{"compound": "wurtzite BeSe", "method": "MACE-MPA-0 (machine-learned potential)", "bulk modulus [GPa]": 85, "measured": "BeSe (zinc blende (B3), F-43m): bulk modulus 92.2 GPa (powder, 300 K)"}
{"compound": "PbSi2N4", "space_group": "Cc", "method": "GFN1-xTB (tight binding)", "bulk modulus [GPa]": 145}
{"compound": "tr6-CaGe2", "method": "r2SCAN", "bulk modulus [GPa]": 57}
{"compound": "ordered Hf0.25Ti0.75S2", "space_group": "P-4m2", "method": "GFN1-xTB (tight binding)", "bulk modulus [GPa]": 90}
{"compound": "CeRhZn2In3", "space_group": "P-4m2", "method": "MACE-MPA-0 (machine-learned potential)", "bulk modulus [GPa]": 68}
{"compound": "ordered Sc0.6Al0.4N", "space_group": "C2/m", "method": "PET-OMAD-S (machine-learned potential)", "bulk modulus [GPa]": 213}
{"compound": "GeC", "space_group": "P3m1", "method": "GFN1-xTB (tight binding)", "bulk modulus [GPa]": 160}
{"compound": "Sr2TiPbO6", "space_group": "P4/mmm", "method": "SevenNet-0 (machine-learned potential)", "bulk modulus [GPa]": 130}
{"compound": "B1 InN", "method": "PBEsol", "bulk modulus [GPa]": 179, "measured": "bulk modulus 170 GPa"}
{"compound": "HfNbC2", "space_group": "P4/mmm", "method": "r2SCAN", "bulk modulus [GPa]": 282}
{"compound": "ordered SnTe0.5S0.5", "space_group": "P4/mmm", "method": "PBE", "bulk modulus [GPa]": 45}
{"compound": "CuFeZr2O6", "space_group": "R3", "method": "MACE-MPA-0 (machine-learned potential)", "bulk modulus [GPa]": 152}
{"compound": "TaMo2B6", "space_group": "P6/mmm", "method": "PET-OMAD-S (machine-learned potential)", "bulk modulus [GPa]": 272}
{"compound": "θ-TaN", "space_group": "P-6m2", "method": "CHGNet 0.3.0 (machine-learned potential)", "bulk modulus [GPa]": 322, "measured": "bulk modulus 369 GPa (powder, synchrotron XRD in a diamond anvil cell to 41 GPa)"}
{"compound": "rock-salt TaC", "method": "PBE", "bulk modulus [GPa]": 326, "measured": "bulk modulus 330 GPa"}
{"compound": "Sb", "space_group": "Pm-3m", "method": "PET-OMat-S (machine-learned potential)", "bulk modulus [GPa]": 38, "measured": "Sb (trigonal, R-3m): bulk modulus 42 GPa"}